DFT results

CdPd₅As (P4/mmm, #123) by MS-PBEl => mean atomic volume 16 Å³ per atom
Zn₂AuHf (F4̄3m, #216) by HSE06 => enthalpy of formation -0.3 eV atom⁻¹
Zn₂AgAu₂Sr (P3̄m1, #164) by r2SCAN => ρλ along the c-axis 26.81 10⁻¹⁶ Ω m²
SnAuSb₂ (Cmmm, #65), 0.5 GPa by TM => mean atomic volume 25 Å³ per atom
AlB2-type HfB₂ (P6/mmm, #191) by MS2 (remark: doubtful: it includes the strain energy of another functional's geometry) => enthalpy of formation -1.0 eV atom⁻¹ [measured: formation enthalpy -336.1 kJ/mol]
NaRhS2 (P-3m1) by SG4 (remark: doubtful) => average electronic part of the relative permittivity 11.38, direction-averaged n(0) 3.373
TiSnTe4 (P3m1) by vdW-DF3-opt1 => calculated band gap 0.0 eV
Mg2HgZn2Te5 (R3m) by HSE06 => enthalpy of formation -0.7 eV atom⁻¹
Zn₂CdMgS₄ (I4̄2m, #121), +0.75% strain applied along the [110] axis by r2SCAN => ⟨ε⊥⟩ -0.233 %
GaAgPtPd (I4/mmm, #139), -1% biaxial strain parallel to (001) by r2SCAN => mean atomic volume 15 Å³ per atom
CaMgSi3 (Pmn21) by r2SCAN => volumetric mass density 2.189 g cm⁻³, average nearest-neighbor distance ⟨dNN⟩ 2.534 Å, a 4.148 Å, cell length b 8.119 Å, c 6.697 Å, mean first-shell distance at the Si site 2.397 Å
VTaNb (Imma, #74) by PBEsol => B0 196 GPa